How well do first-principles methods describe defect chalcopyrite CdGa2S4?

Lattice constant c
- calculated, DFT-LDA: 10.11 Å
- calculated, PBE0: 10.26 Å
- calculated, LAK: 10.32 Å
- calculated, GGA-PBE: 10.37 Å
- calculated, AM05: 10.26 Å
- calculated, HSE: 10.28 Å
- calculated, GGA-PBEsol: 10.19 Å
- calculated, MS2: 10.21 Å
- calculated, HSEsol: 10.13 Å
- calculated, HSE06+D3: 10.09 Å
- calculated, SCAN: 10.22 Å
- calculated, optB86b-vdW: 10.24 Å
- calculated, vdW-DF-cx: 10.18 Å
- calculated, r²SCAN: 10.2 Å
- measured: 10.08 Å (defect chalcopyrite, 298 K)
- measured: 10.074 Å (diffraction)
- measured: 10.16 Å (defect chalcopyrite, powder, 300 K, X-ray diffraction)
- measured: 10.19 Å (single crystal)

Static dielectric constant
- calculated, r2SCAN+rVV10: 8.7
- calculated, GGA-PBE: 9.54
- calculated, r²SCAN: 8.7
- calculated, GGA-PBEsol: 9.4
- measured: 9.6 (along c, 300 K)

Electron mobility at 300 K
- calculated, PBEsol on HSE06 bands + SOC: 247.7 cm²/(V s)
- measured: 60 cm²/(V s) (defect chalcopyrite, 298 K)